DFT results

r2SCAN+rVV10 run on TaNbSb2 in Imm2 finished: volume = 21.0 Å3/atom
r2SCAN run on OsScO4 in P2_1/c finished: energy gain of the most stable altermagnetic configuration over the lowest non-altermagnetic one = -3.1 meV per magnetic atom
r2SCAN run on Cu2FeHf in P1 finished: ΔHf = -0.17 eV atom⁻¹
HSE06 run on Cr3CoB2 in Fmm2 finished: calculated band-gap energy = 0.00 eV
r2SCAN run on ZrSi2O6 in P-31m finished: B0 = 267 GPa
r2SCAN+rVV10 run on Zn3TeSe2O4 in P21 finished: volume = 17.9 Å3/atom
r2SCAN+rVV10 run on Pd2V4Mg in I4/mmm finished: calculated band-gap energy = 0.00 eV
r2SCAN+rVV10 run on SnWO5 in P-1 finished: D_calc = 7.48 g/cm³
DD-RSH-CAM with spin-orbit coupling run on chernovite-(Y) (yttrium arsenate) finished: calculated band-gap energy = 8.15 eV
r2SCAN run on AlFeMn in I4mm, (102) facet finished: E_surf = 1.90 J/m2
r2SCAN+rVV10 run on B2 OsHf finished: volume = 16.9 Å3/atom [experimental value: volume = 16.99 Å³/atom (diffraction)]
r2SCAN run on ZnGeC in P1 finished: volume = 16.4 Å3/atom